{"formula": "Fr3IBr2", "sg": "P-3m1", "xc": "r2SCAN+rVV10", "computed direct band gap [eV]": 3.98, "computed E_g (with SOC) [eV]": 3.67, "computed minimum vertical band gap in the presence of SOC [eV]": 3.67}
{"formula": "C11H7O3Re", "sg": "P-1", "xc": "hybrid DFT (HSE06)", "computed direct band gap [eV]": 4.61, "computed E_g (with SOC) [eV]": 4.58, "computed minimum vertical band gap in the presence of SOC [eV]": 4.58}
{"formula": "Rh3TlCs2F12", "sg": "#166", "xc": "hybrid DFT (HSE06)", "computed direct band gap [eV]": 2.87, "computed E_g (with SOC) [eV]": 2.79, "computed minimum vertical band gap in the presence of SOC [eV]": 2.79}
{"formula": "MoP2O7", "sg": "#14", "xc": "hybrid DFT (HSE06)", "computed direct band gap [eV]": 1.93}
{"formula": "Nd2GeB2O8", "sg": "Pbcn", "xc": "hybrid DFT (HSE06)", "remark": "4f levels left out", "computed direct band gap [eV]": 6.56}
{"formula": "Li2NbVOs2Ge2", "sg": "P-4m2", "xc": "hybrid DFT (HSE06)", "computed direct band gap [eV]": 1.39, "computed E_g (with SOC) [eV]": 0.58, "computed minimum vertical band gap in the presence of SOC [eV]": 1.37}
{"formula": "Hf3Gd4O12", "sg": "#2", "xc": "hybrid DFT (HSE06)", "computed direct band gap [eV]": 6.06, "computed E_g (with SOC) [eV]": 6.03}
{"formula": "V4LiS8", "sg": "#12", "xc": "hybrid DFT (HSE06)", "computed direct band gap [eV]": 0.47}
{"formula": "CuC5O2N2H3Br", "sg": "Pmc21", "xc": "hybrid DFT (HSE06)", "computed direct band gap [eV]": 1.60}
{"formula": "InBiSrBaO6", "sg": "#134", "xc": "hybrid DFT (HSE06)", "computed direct band gap [eV]": 1.70, "computed E_g (with SOC) [eV]": 1.70, "computed minimum vertical band gap in the presence of SOC [eV]": 1.70}
{"formula": "MnLa2O6", "sg": "#15", "xc": "hybrid DFT (HSE06)", "computed direct band gap [eV]": 1.88}
{"formula": "ScBeKF6", "sg": "#11", "xc": "hybrid DFT (HSE06)", "computed direct band gap [eV]": 8.68, "computed E_g (with SOC) [eV]": 8.68}
{"formula": "C3H7N3O3S", "sg": "P21/c", "xc": "hybrid DFT (HSE06)", "computed direct band gap [eV]": 6.41, "computed E_g (with SOC) [eV]": 6.41}
{"formula": "LiSbF4", "sg": "P213", "xc": "hybrid DFT (HSE06)", "computed direct band gap [eV]": 6.78, "computed E_g (with SOC) [eV]": 6.61, "computed minimum vertical band gap in the presence of SOC [eV]": 6.69}
{"formula": "ScAg5Se4", "sg": "#12", "xc": "hybrid DFT (HSE06)", "computed direct band gap [eV]": 0.38, "computed E_g (with SOC) [eV]": 0.14, "computed minimum vertical band gap in the presence of SOC [eV]": 0.35}
{"formula": "Zn4Be3Si3O12S", "sg": "P-43n", "xc": "hybrid DFT (HSE06)", "computed direct band gap [eV]": 5.91, "computed E_g (with SOC) [eV]": 5.84}
{"formula": "Cr2RbCs2Br7", "sg": "#139", "xc": "hybrid DFT (HSE06)", "computed direct band gap [eV]": 0.67}
{"formula": "Sr2MgSb2", "sg": "Cmc21", "xc": "GW (G0W0@r2SCAN)", "computed direct band gap [eV]": 2.01, "quasiparticle renormalization factor Z at the VBM": 0.77, "CBM quasiparticle weight Z": 0.78, "computed E_g (with SOC) [eV]": 1.62, "computed minimum vertical band gap in the presence of SOC [eV]": 1.90}
{"formula": "Ba2CdPoO6", "sg": "Fm-3m", "xc": "DFT (r2SCAN)", "computed direct band gap [eV]": 0.22, "computed E_g (with SOC) [eV]": 0.24}
{"formula": "UCa2O5", "sg": "#14", "xc": "hybrid DFT (HSE06)", "computed direct band gap [eV]": 4.10, "computed E_g (with SOC) [eV]": 3.76, "computed minimum vertical band gap in the presence of SOC [eV]": 3.76}
{"formula": "chalcopyrite AlCuSe2", "sg": "#122", "measured": "band gap 2.5 eV (optical absorption and thermoreflectance), band gap 2.67 eV (295 K)", "xc": "hybrid DFT (HSE06)", "computed direct band gap [eV]": 2.28, "computed E_g (with SOC) [eV]": 2.26}
{"formula": "Ra2PoSe2", "sg": "#139", "xc": "hybrid DFT (HSE06)", "computed direct band gap [eV]": 2.28, "computed E_g (with SOC) [eV]": 1.47, "computed minimum vertical band gap in the presence of SOC [eV]": 1.82}
{"formula": "IrRb2Cs2O4", "sg": "#12", "xc": "DFT (r2SCAN)", "computed direct band gap [eV]": 1.07, "computed E_g (with SOC) [eV]": 0.93}
{"formula": "BaNpF6", "sg": "Fm-3m", "xc": "hybrid DFT (HSE06)", "computed direct band gap [eV]": 4.27}
{"formula": "PtK2Cl4", "sg": "#123", "xc": "hybrid DFT (HSE06)", "computed direct band gap [eV]": 3.38, "computed E_g (with SOC) [eV]": 3.09, "computed minimum vertical band gap in the presence of SOC [eV]": 3.13}
{"formula": "Ru3PaBa4O12", "sg": "#8", "xc": "hybrid DFT (HSE06)", "computed direct band gap [eV]": 1.68}
{"formula": "Hf2ON2", "sg": "#1", "xc": "hybrid DFT (HSE06)", "computed direct band gap [eV]": 3.20, "computed E_g (with SOC) [eV]": 3.16, "computed minimum vertical band gap in the presence of SOC [eV]": 3.20}
{"formula": "α-SnS", "sg": "#62", "measured": "smallest direct gap 1.3 eV (orthorhombic, bulk), band gap 1.06 eV (single crystal, XPS and inverse photoemission)", "xc": "hybrid DFT (HSE06)", "computed direct band gap [eV]": 1.48, "computed E_g (with SOC) [eV]": 1.16, "computed minimum vertical band gap in the presence of SOC [eV]": 1.46}
{"formula": "SrPb2O2Br2", "sg": "C2/m", "xc": "hybrid DFT (HSE06)", "computed direct band gap [eV]": 3.41, "computed E_g (with SOC) [eV]": 3.27, "computed minimum vertical band gap in the presence of SOC [eV]": 3.29}
{"formula": "Sm3Os2O10", "sg": "P-1", "xc": "hybrid DFT (HSE06)", "remark": "4f levels left out", "computed direct band gap [eV]": 0.31}
{"formula": "Na5NiO5C", "sg": "#25", "xc": "hybrid DFT (HSE06)", "computed direct band gap [eV]": 2.89}
{"formula": "SnK2Br4", "sg": "#18", "xc": "hybrid DFT (HSE06)", "computed direct band gap [eV]": 3.56, "computed E_g (with SOC) [eV]": 2.98, "computed minimum vertical band gap in the presence of SOC [eV]": 3.47}